DFT results

Task: estimate the PBEsol result for Li₂O₆TeTi in R3 (lattice fixed to that of Li₂ZrTeO₆).
Answer: theoretical band gap 1.98 eV
In experiments on unstrained Li2O6TeTi (Pnn2), the band gap is 3.67 eV.

Task: estimate the r2SCAN+rVV10 result for Hg4SeSTe2 in P4/mmm.
Answer: volume per atom 24.9 Å³/atom

Q: What does PBEsol give for monoclinic HfO2 in P21/c?
A: The volume per atom is 11.3 Å³/atom.
Experiment gives it a volume of 11.53 Å³/atom (diffraction).

Task: estimate the PBEsol result for CaBe2As2 in P-3m1 (-1% uniaxial strain along [0001]).
Answer: volume per atom 17.3 Å³/atom

Q: What does PBEsol give for GeSi₃ in R3m ((0001)-plane biaxial strain: +1.2%)?
A: The out-of-plane strain normal to (0001) is -0.515 %.

Q: What does MACE-MPA-0 (machine-learned potential) give for GePbTe₂ in R3m?
A: The volume per atom is 31.2 Å³/atom.

Q: What does PBE+U give for Cu2CoNiO4 in C2/c?
A: The formation energy from the elements is -1.03 eV per atom.

Task: estimate the LDA result for AsIn₂P in P4̄m2.
Answer: volume per atom 25.9 Å³/atom

Q: What does PBEsol give for TaNbC2 in R-3m?
A: The DOS within ~0.2 eV of E_F is 0.335 states/eV per atom and the average electron speed at the Fermi level is 7.540 10⁵ m/s.

Task: estimate the PBE result for CdO₇Si₂Sn in C2.
Answer: effective mass of electrons 0.36 mₑ

Task: estimate the PBEsol result for Mo₂W in P3̄m1 (uniaxial strain ∥ [0001]: +1.2%).
Answer: volume per atom 15.5 Å³/atom

Q: What does PW91 give for Ca₃HfO₉Zr₂ in P3̄m1?
A: The effective mass of electrons is 0.59 mₑ.

Q: What does PBEsol give for rocksalt MgS in Fm3̄m (remark: without LO-TO splitting)?
A: The maximum zone-center phonon frequency (no LO-TO splitting) is 257 cm^-1.
In experiments on MgS (Fm-3m), the highest zone-centre phonon is 240 cm⁻¹ (infrared spectroscopy).

Q: What does LDA give for ferroelectric LiNbO₃ in R3c?
A: The volume per atom is 10.2 Å³/atom.
When LiNbO3 (R3c) is measured, the volume is 10.62 Å³/atom (300 K, diffraction).

Task: estimate the PET-OMat-S (machine-learned potential) result for AgIn in P4/mmm ((100)-plane biaxial strain: +0.5%).
Answer: lowest Γ-point phonon frequency excluding acoustic modes (imaginary reported as negative) 72.36 cm^-1

Q: What does PBE give for Co₂NiRuSi₈ in R3m ((101̄0)-plane biaxial strain: -1%)?
A: The DOS within ~0.4 eV of E_F is 0.324 states/eV per atom, the E_strain is 2.085 meV per atom and the half-trace of the in-plane stress tensor (compression negative) is -2.402 GPa.

Task: estimate the PBEsol result for beta-Fe₂O₅P (uniaxial strain ∥ [001]: +0.8%).
Answer: net spin moment 0.00 μB/atom

Task: estimate the r2SCAN result for TaW in Cmmm.
Answer: DOS within ~0.2 eV of E_F 0.723 states/eV per atom, average electron speed at the Fermi level 6.502 10⁵ m/s, G_VRH 70.49 GPa, Hill-averaged Young's modulus 193.6 GPa, Poisson's ratio (Voigt–Reuss–Hill average) 0.373 and polycrystalline longitudinal sound velocity 4.399 km/s

Q: What does PBE give for YLuSi2O7 in C2 (-1.6% biaxial strain in the (001) plane)?
A: The E_strain is 4.681 meV per atom and the half-trace of the in-plane stress tensor (compression negative) is -3.415 GPa.

Q: What does HSE06 give for N₂OTi₂ in Cmc2₁?
A: The theoretical band gap is 3.17 eV.

Task: estimate the PBE result for Fe₃SiSn in R3m ((0001)-plane biaxial strain: +2%).
Answer: net spin moment 1.13 μB/atom

Q: What does MACE-MPA-0 (machine-learned potential) give for Al₃NSb₂ in P3m1 (remark: doubtful: it relaxed to a cell whose proportions differ from the given one's by over 8%)?
A: The formation energy from the elements is -0.11 eV per atom.

Task: estimate the BLYP result for Co₆Ge₂MgSi₄ in P3m1 (under biaxial strain of +2% in the (0001) plane, other dimensions fixed).
Answer: theoretical band gap 0.00 eV

Q: What does LDA+SOC give for Pd₄Pt₂Si₃ in Amm2?
A: The DOS within ~0.2 eV of E_F is 0.202 states/eV per atom.

Task: estimate the rev-vdW-DF2 result for HfS₃SeSn in P3m1 (uniaxial strain ∥ [11̄00]: -1.2%).
Answer: mean transverse strain ε_trans 0.280 %

Task: estimate the PBE+D3(BJ) result for OSn in Cmce (Cmc2₁ starting structure).
Answer: relative energy vs. the Cmce polymorph 0.000 meV per atom

Task: estimate the PBE result for S₂Te₂VW in P3m1 (under biaxial strain of +4.5% in the (0001) plane, other dimensions fixed) (remark: doubtful: it includes the strain energy of another functional's geometry).
Answer: E_strain -4.366 meV per atom

Q: What does PBEsol give for AsNa in P4/mmm?
A: The lowest Γ-point phonon frequency excluding acoustic modes (imaginary reported as negative) is 136.6 cm^-1.

Q: What does PBE+SOC give for Al₃In in Pm3̄m?
A: The bulk modulus K is 59 GPa.

Q: What does rev-vdW-DF2 give for MoSTe₃W in P3m1 ((0001)-plane biaxial strain: +2%)?
A: The E_strain is 9.619 meV per atom and the half-trace of the in-plane stress tensor (compression negative) is 3.297 GPa.

Q: What does HSE06 give for Ge₂N₄Si in P2₁/m?
A: The theoretical band gap is 4.50 eV.

Task: estimate the PBE result for γ-CuI ((111)-plane biaxial strain: +1%).
Answer: effective mass of electrons 0.15 mₑ
Experiment gives unstrained CuI (F-43m) an electron mass of 0.3 m_e (from emission band temperature shift, exciton-electron collision emission).